DFT results

Task: estimate the DFT-PBE result for VBiBa2O6 (P4/mmm, No. 123).
Answer: density 6.869 g/cm³, mean distance to the nearest neighbour 2.179 Å, lattice constant a 4.272 Å, lattice constant c 8.354 Å and mean distance from the Bi site to its 6 nearest neighbours 2.215 Å

Q: What does MACE-MPA-0+D3(BJ) (machine-learned potential) give for SnSb2O6 (R3, No. 146) (+1.5% uniaxial strain along [11-20], other dimensions held)?
A: The energy relative to the unstrained cell is 0.659 meV/atom and the uniaxial stress, positive in tension is 0.935 GPa.

Task: estimate the DFT-PBEsol result for YScN2 (P4/mmm, No. 123).
Answer: formation energy -1.90 eV per atom

Task: estimate the PBE+D3(BJ) result for AlGa5As6 (P3m1, No. 156) (+1.6% uniaxial strain along [1-100]).
Answer: calculated band gap 0.15 eV

Q: What does DFT-PBEsol give for orthorhombic MgSiN2 (Pna21)?
A: The static dielectric constant is 8.8.
In experiments on MgSiN2 (Pna21), the static permittivity is 10 (powder).

Task: estimate the DFT-PBEsol result for Sn2Co3Ni3 (Pmm2, No. 25).
Answer: magnetic moment 0.42 μB per atom

Task: estimate the MACE-MPA-0 (machine-learned potential) result for LaNiO3 (R-3c).
Answer: volume 11.9 Å³ per atom
In the lab, it shows a volume of 11.25 Å³/atom (diffraction).

Q: What does revPBE give for As (Pm-3m, No. 221)?
A: The mean Fermi velocity is 16.05 10⁵ m/s.

Task: estimate the DFT-PBEsol result for ordered K1.5Na0.5TeO3 (P-3, No. 147) (-1.2% biaxial strain in the (0001) plane).
Answer: volume 17.6 Å³ per atom

Q: What does hybrid DFT (HSE06) give for an ultrathin sheet of SnZnBr6 (+1% biaxial strain in its plane)?
A: The electron affinity is 4.79 eV.

Task: estimate the HSE06@PBE result for cubic CdF2.
Answer: calculated band gap 4.92 eV
Experimentally, it has a band gap of 8.0 eV (approximate).

Task: estimate the DFT (LDA) result for WPCl (P-6m2, No. 187).
Answer: density of states within about 0.2 eV of the Fermi level 0.652 states/eV per atom

Task: estimate the PBE+D3(BJ) result for ordered TlGaS0.5Se1.5 (P3m1, No. 156) (at 0.5 GPa).
Answer: volume 26.2 Å³ per atom

Task: estimate the revPBE result for Heusler InCo2Fe.
Answer: mean Fermi velocity 4.351 10⁵ m/s and largest spin moment on one atom 2.915 μB

Q: What does DFT-PBE give for Hf3CrMn2 (Fd-3m)?
A: The formation energy is -0.15 eV per atom.

Q: What does PET-OMAD-S (machine-learned potential) give for ordered GaSn0.75Si0.25 (I-42m, No. 121)?
A: The formation energy is 0.08 eV per atom.